Computed values

orthorhombic Zn<sub>5</sub>SSe<sub>3</sub>Te in Imm2, (001)-plane biaxial strain: -1.6% / RPBE / V/N 25.5 Å^3/atom
tetragonal NaAgO in I4/mmm / PBE+D4 / electron effective mass 0.54 mₑ
orthorhombic YSc<sub>2</sub>AlN<sub>4</sub> in Cmme / GGA-PBE / V/N 11.8 Å^3/atom
orthorhombic Sr<sub>2</sub>NiGe<sub>2</sub>Si in Fddd / GGA-PBE / calculated lowest unoccupied minus highest occupied band energy on the Brillouin-zone sampling grid (can exceed the band gap, 0 if smaller than 0.1 eV) 0.00 eV
cubic Hf<sub>3</sub>Ge in Pm-3n / GGA-PBE / V/N 20.2 Å^3/atom
hexagonal Ag<sub>4</sub>In in P-6m2, (0001)-plane biaxial strain: +1.2% / GGA-PBEsol / E<sub>strain</sub> 2.212 meV atom⁻¹ / half-trace of the in-plane stress tensor (compression negative) 1.645 GPa
zinc-blende InAs in F-43m, +1% uniaxial strain along [001] / r²SCAN / V/N 28.6 Å^3/atom; vs measured: unstrained InAs (F-43m): volume 27.79 Å³/atom (diffraction)
rhombohedral Sb in R-3m, -2% biaxial strain in the (0001) plane / GGA-PBEsol / (0001) out-of-plane strain 2.352 %
Na2InPb in F-43m / GGA-PBEsol / enthalpy of formation -0.12 eV/atom
monoclinic YScAl<sub>2</sub>N<sub>4</sub> in P2/m / GGA-PBEsol / enthalpy of formation -1.51 eV/atom
rhombohedral PbTiO<sub>3</sub> in R32 / GLLB-SC / calculated E<sub>g</sub>^dir 1.760 eV
trigonal ordered CGe<sub>2.5</sub>Si<sub>2.5</sub> in P3m1 / PET-OMat-S (machine-learned potential) / single-crystal elastic constant C44 47.12 GPa / Poisson's ratio (Voigt–Reuss–Hill average) 0.242 / polycrystalline longitudinal sound velocity 6.012 km/s / transverse elastic wave velocity in the polycrystal 3.505 km/s / Debye characteristic temperature from elastic data 438.8 K
monoclinic ordered RuGe<sub>0.5</sub>Si<sub>0.5</sub> in P2<sub>1</sub>, uniaxial [010] strain of -1.5% / HSE06@PBE (remark: doubtful: the step to a band edge, which was taken from another method's bands, may not hold here) / calculated E<sub>g</sub> 0.17 eV; vs measured: unstrained RuGe0.5Si0.5 (alloy, P213): band gap 0.2 eV (electrical transport)
orthorhombic ZrMoGeSi<sub>3</sub> in Amm2 / GGA-PBE / enthalpy of formation -0.33 eV/atom
fluorite-type NiSi<sub>2</sub> / DFT-LDA / lowest ω<sub>opt</sub>(Γ) (< 0 if imaginary) 315.6 cm⁻¹
rhombohedral ZrMoN<sub>2</sub> in R-3m, +5.4% [11-20]/[0001] shear strain / GGA-PBE / density of states N(E) averaged over approximately E<sub>F</sub> ± 0.2 eV 0.549 states/eV per atom / average Fermi velocity 4.707 10⁵ m/s / E<sub>strain</sub> 19.23 meV atom⁻¹ / tangential stress 10.22 GPa